Compound	Symmetry	Case	experimental value	Method	Remark	Result
cubic Sc₄MgMn	F-43m	-	-	r2SCAN meta-GGA	-	magnetic moment per atom 0.11 μ_B/atom
orthorhombic V₈Mn₁₂C₅	Pmmm	-	-	r2SCAN meta-GGA	-	volume 12.3 Å³ per atom
monoclinic Sn₃MoO₆	P2₁/c	-	-	r2SCAN+rVV10	-	calculated density 6.26 g/cm³; formation energy ΔEcp relative to the most competing phases 21 meV atom⁻¹; cohesive energy of the solid 5.15 eV per atom; DOS at the Fermi level 0.04 per eV per atom
rhombohedral LuSc₃O₆	R3	-	-	r2SCAN meta-GGA	-	enthalpy of formation -3.85 eV per atom
monoclinic Mg₃RuO₅	C2/c	-	-	r2SCAN meta-GGA	the magnetic order is undecided	largest site-resolved magnetic moment 1.14 Bohr magnetons; magnetization 0.25 T; magnitude of the spin polarisation P at the Fermi energy 100 %; energy change from FM to the most stable non-FM ordering 1 meV per magnetic atom
orthorhombic GaNb₃N₆	F222	-	-	r2SCAN meta-GGA	-	magnetic moment per atom 0.00 μ_B/atom
cubic Ca₃Sn	Pm-3m	-	-	GGA-PBEsol	-	magnetic moment per atom 0.00 μ_B/atom
Sr2CaSe	P4/nmm	-	-	GGA-PBEsol	-	calculated density 3.14 g/cm³; formation energy ΔEcp relative to the most competing phases 74 meV atom⁻¹; DOS at the Fermi level 0.78 per eV per atom
tetragonal ScTi₄Co₃Pd₁₂	P4mm	-	-	r2SCAN meta-GGA	-	volume 14.3 Å³ per atom
monoclinic ScBO₃	P2₁	-	ScBO3 (R-3c): bulk modulus = 166 GPa (synchrotron powder XRD in a diamond anvil cell at room temperature)	r2SCAN meta-GGA	-	bulk modulus B 169 GPa
Sc3Ru4Zn5	P-3m1	(11-20) surface	-	r2SCAN meta-GGA	-	surface energy per unit area 1.51 J/m^2
tetragonal Mn₄Rh₃Pt	I4/mmm	-	-	r2SCAN+rVV10	-	calculated density 10.88 g/cm³; formation energy ΔEcp relative to the most competing phases 12 meV atom⁻¹; cohesive energy of the solid 5.16 eV per atom; DOS at the Fermi level 1.02 per eV per atom